At the r²SCAN level, α′-Ag3In (space group Pm-3m) shows a lattice parameter a of 4.190 Å, a ρ_calc of 9.895 g/cm³, a mean nearest-neighbour distance of 2.963 Å and an avg. distance from In to its 12 NNs of 2.963 Å. Experiment gives it a = 4.144 Å (diffraction). At the OFR2 level, a neutral Pd monovacancy (VPd) (site 6 of 6) in Pd3InAs (palladium indium arsenide) (space group P1) (30-atom cell, chemical potentials of the pure elements) (remark: doubtful: it includes the strain energy of another functional's geometry) shows a formation energy of 1.30 eV. According to WC, MgCd3Zn2Te2Se4 (space group Cm) has a computed band-gap energy of 0.82 eV. According to MACE-MPA-0 (machine-learned potential), the Ca-Ir-Zn compound Ca4IrZn (space group C2/c) has a formation enthalpy of -0.28 eV per atom. At the MS1 level, a S-on-Se substitution (SSe) (6-fold site) in YSc6Se8 (yttrium scandium selenide) (space group I4/mmm) (substitution level 1/16) shows a near-Fermi-level density of states (DOS, window half-width ≈ 0.4 eV) of 0.413 states/eV per atom. At the HSE level, a film with its surfaces parallel to the (110) planes of Y-Pt-In compound Y2PtIn (~10 Å thick, indexed on the ordered crystal's axes, outermost In replaced by Cd) (remark: doubtful: this k-mesh is coarse for a metal) shows a WF of 3.37 eV. At the MACE-MPA-0 (machine-learned potential) level, TaSe4 (tantalum selenide) (space group P4/mcc) shows an average volume per atom of 23.0 Å3/atom. At the r²SCAN+rVV10 level, Sr2SnS3 (space group C2/c) shows a computed band-gap energy of 2.21 eV.